Calculated properties

Task: estimate the r²SCAN result for Ac2O4TeTh (P4/mmm, tetragonal).
Answer: mean atomic volume 20.6 Å^3/atom

Q: What does r²SCAN give for aragonite-type CO3Sr?
A: The mean atomic volume is 12.9 Å^3/atom.
In experiments on CO3Sr (Pnma), the volume is 12.84 Å³/atom (diffraction).

Q: What does r²SCAN+rVV10 give for CsMnAs (cesium manganese arsenide) (P4/nmm, tetragonal)?
A: The mean atomic volume is 28.2 Å^3/atom.

Task: estimate the r²SCAN+rVV10 result for Cs3K2ThP3 (cesium potassium thorium phosphide) (C2/m, monoclinic).
Answer: mean atomic volume 40.4 Å^3/atom

Task: estimate the r²SCAN result for WPdP8 (tungsten palladium phosphide) (C2, monoclinic).
Answer: mean atomic volume 17.0 Å^3/atom

Task: estimate the r²SCAN result for BaCu2Te2 (Pnma).
Answer: mean atomic volume 25.9 Å^3/atom

Q: What does r²SCAN+rVV10 give for L10 PdZn (P4/mmm, tetragonal)?
A: The mean atomic volume is 13.7 Å^3/atom.
Measurements on it find a volume of 14.06 Å³/atom (diffraction).

Task: estimate the r²SCAN result for NaSrBiF6 (sodium strontium bismuth fluoride) (Imm2, orthorhombic).
Answer: mean atomic volume 15.1 Å^3/atom